When YLi2NaP2 (space group P-3m1) is calculated with PBEsol, the average volume per atom is 17.2 Å3/atom.

We ran PET-MAD-S 1.6 (machine-learned potential) on Sn3Pd6Sr2Ba (space group C2/m) and found that its transverse wave speed c_T in a polycrystalline solid is 1.858 km/s and its elastic Debye temperature θ_D is 212.5 K.

We ran PBEsol on ZrSiC2 (space group P3m1) (remark: doubtful) and found that its ε(0) is 22.4.

Measurements on unstrained MgWO4 (P2/c) find a band gap of 4.95 eV (77 K, excitation threshold of thermally stimulated luminescence). When huanzalaite (magnesium wolframate) ((001)-plane biaxial strain: +0.8%) is calculated with mTASK, the calculated bandgap is 4.44 eV.

We ran PBEsol on Sc5LaO9 (space group Cm) (-0.8% [010] uniaxial strain) and found that its ε(0) is 23.7.

Experiment gives unstrained ZrSe3 (monoclinic quasi-1D ZrSe3, P21/m) a highest zone-centre phonon of 300 cm⁻¹ (Raman scattering). We ran rVV10 on zirconium triselenide (space group P2_1/m) (-2% [010] uniaxial strain) (remark: without LO-TO splitting) and found that its highest optical phonon frequency at Γ is 274 cm-1.

We ran PBEsol on LiSn2Br5 (space group P-1) (on the lattice of LiSn2Cl5) and found that its frequency of the lowest Γ-point optical mode (negative values denote imaginary frequencies) is 35.12 cm-1.

We ran PET-OMat-S (machine-learned potential) on MnWV2Ta2 (space group P4mm) (remark: without LO-TO splitting) and found that its highest optical phonon frequency at Γ is 304 cm-1.

We ran SG4 on Ag3Mo (space group Pmmm) and found that its frequency of the lowest Γ-point optical mode (negative values denote imaginary frequencies) is 65.14 cm-1.

We ran evGW@r2SCAN on ordered Mg0.25Cd0.25Zn0.5S (space group P-42m) and found that its calculated bandgap is 3.83 eV.

We ran LDA on ordered In0.2Al0.8P0.6As0.4 (space group I-4m2) and found that its average volume per atom is 21.9 Å3/atom.

We ran PET-OMat-S (machine-learned potential) on Ru4WTa (space group Cmmm) and found that its average volume per atom is 15.4 Å3/atom.